Calculated properties

* EuTmCuTe3 (europium thulium copper telluride) (Cmcm, No. 63): PBE (remark: 4f moments left out) total magnetic moment per atom 1.17 μ_B/atom
* CsCuCdTe2 (cesium copper cadmium telluride) (Cmme, No. 67): r2SCAN+rVV10 compression modulus 20 GPa
* TlAgP2S6 (P-31c, No. 163): r2SCAN+rVV10 total magnetic moment per atom 0.00 μ_B/atom
* ZnPtTe2 (P42/mmc): HSE06 calculated smallest valence-to-conduction band separation at the same k-point 1.42 eV
* Sr2CuPtO6 (strontium copper platinum oxide) (I4/m, No. 87): r2SCAN largest atomic magnetic moment 0.80 μB, magnetisation μ_0M 0.29 T, absolute DOS spin polarization at E_F 99 %, magnetic energy difference ΔE = E_other − E_FM (lowest-energy other order) 38 meV per magnetic atom
* BiThTe2 (bismuth thorium telluride) (C2/m, No. 12): r2SCAN+rVV10 total magnetic moment per atom 0.00 μ_B/atom
* SnI2F2 (R3, No. 146): an optimally tuned hybrid (PBE-based, with a spin-orbit correction) calculated E_g^dir − E_g (optimally tuned hybrid) 0.05 eV
* ZnSnN2 (Pm): r2SCAN formation enthalpy -0.08 eV per atom
* CuMn(TeO3)2 (P21/c, No. 14): HSE06 calculated smallest valence-to-conduction band separation at the same k-point 1.85 eV
* Ba2Bi2O5 (barium bismuth oxide) (P21/m, No. 11): PBE cell volume per atom 22.4 Å^3/atom
* Li3TlO2 (lithium thallium oxide) (C2, No. 5): r2SCANh formation enthalpy -1.63 eV per atom
* HfGaAl (I41/amd): r2SCAN modulus of rigidity (G) 79.2 GPa, elastic modulus (E) 194 GPa
* CsCd4Bi3 intermetallic (P4/mmm, No. 123): r2SCAN compression modulus 22 GPa
* CsTi2OTe2 (P4/mmm, No. 123): r2SCAN magnetovolume expansion 2.05 %, magnetic deformation parameter (Σ_M) 1.01 %
* RbCrI3 (rubidium chromium iodide) (P63/mmc, No. 194): PBE cell volume per atom 39.4 Å^3/atom; vs measured: RbCrI3 (C2): volume = 37.65 Å³/atom (diffraction)
* Nb4H7 (niobium hydride) (P-43m, No. 215): r2SCAN compression modulus 188 GPa
* SrFeScO4 (C2/m): r2SCAN+U+rVV10 total magnetic moment per atom 0.00 μ_B/atom
* akimotoite (MgSiO3) (R-3): r2SCAN0 total magnetic moment per atom 0.00 μ_B/atom
* CsCuNpS3 (cesium copper neptunium sulfide) (Cmcm, No. 63): r2SCAN formation enthalpy -1.57 eV per atom
* HfNi2Zn intermetallic (Fm-3m, No. 225): r2SCAN modulus of rigidity (G) 52 GPa, elastic modulus (E) 141 GPa
* Li5BiI2 (P63mc): r2SCAN+rVV10 cell volume per atom 27.4 Å^3/atom
* AgBiSe2 (Fd-3m): r2SCAN+rVV10 cell volume per atom 24.4 Å^3/atom; vs measured: AgBiSe2 (R-3m): volume = 24.77 Å³/atom (diffraction)
* Ba3Lu2Hf3O12 (P21/m), no spin: HSE06 calculated smallest valence-to-conduction band separation at the same k-point 5.23 eV, crystal density 8.48 g/cc
* Pb2MgF6 (lead magnesium fluoride) (Imm2, No. 44): HSE06 calculated smallest valence-to-conduction band separation at the same k-point 6.31 eV, crystal density 7.17 g/cc